Simulation summary

orthorhombic YScRh2Te2 in Pmn2_1 | HSE06 | calculated band gap: 0.0 eV
Mn2TaSi in Fm-3m | r2SCAN+rVV10 | calculated band gap: 0.0 eV
hexagonal trisodium arsenide in P6_3/m | HSE06 | calculated band gap: 0.0 eV
hexagonal PtZn3 in P6_3/mmc | r2SCAN | calculated band gap: 0.0 eV
B-type yttrium sesquioxide | HSE06 | calculated band gap: 5.6 eV [measured: Y2O3 (Ia-3): band gap = 5.6 eV (approximate)]
orthorhombic HgZn4BeTe6 in C222 | r2SCAN+rVV10 | calculated band gap: 1.6 eV
monoclinic LiInHfZrS6 in C2/c | r2SCAN+rVV10 | calculated band gap: 1.6 eV
Zn4InAsSe4 in R3m | HSE06 | calculated band gap: 1.1 eV
orthorhombic UHf3C4 in Pmmm | r2SCAN | calculated band gap: 0.0 eV
cubic cadmium thioindate in Fd-3m | r2SCAN | calculated band gap: 1.8 eV [measured: band gap = 2.35 eV (single crystal, room-temperature optical absorption)]
triclinic Pb3W2Te7 in P1 | r2SCAN+rVV10 | calculated band gap: 0.0 eV
rhombohedral Tl2Mg2S3 in R-3m | HSE06 | calculated band gap: 1.8 eV
tetragonal Ba31O30(OH)Br in I4mm | PBE0 | calculated band gap: 4.2 eV
monoclinic GeSeS in P2_1/c | DD-RSH-CAM with spin-orbit coupling | calculated band gap: 3.4 eV
hexagonal MgMoN2 in P-6m2 | HSE06 | calculated band gap: 0.9 eV
triclinic LaBi22MoAs8Se24 in P1 | HSE06 | calculated band gap: 0.7 eV
In2O3 in Pbcn | HSE06 | calculated band gap: 2.5 eV [measured: In2O3 (Ia-3): optical gap = 3.7 eV]
orthorhombic KThCuPo3 in Cmcm | HSE06 | calculated band gap: 1.3 eV
CaAl2S4 in R-3m | rev-vdW-DF2 | calculated band gap: 1.6 eV [measured: CaAl2S4 (Fddd): band gap = 4.83 eV (single crystal, 13 K, optical absorption)]
cubic Ac4Be3O9 in I2_13 | HSE06 | calculated band gap: 5.2 eV
triclinic strontium metagermanate in P-1 | r2SCAN | calculated band gap: 4.2 eV [measured: SrGeO3 (cubic perovskite, Pm-3m): band gap = 2.7 eV]
monoclinic Sn4Se3S in Pm | r2SCAN+rVV10 | calculated band gap: 0.8 eV [measured: Sn4Se3S (alloy, Pnma): band gap = 0.94 eV (300 K)]
monoclinic calcium metavanadate in C2/m | r2SCAN | calculated band gap: 3.2 eV
tetragonal Ta3Fe2Ru2 in I4/mmm | r2SCAN | calculated band gap: 0.0 eV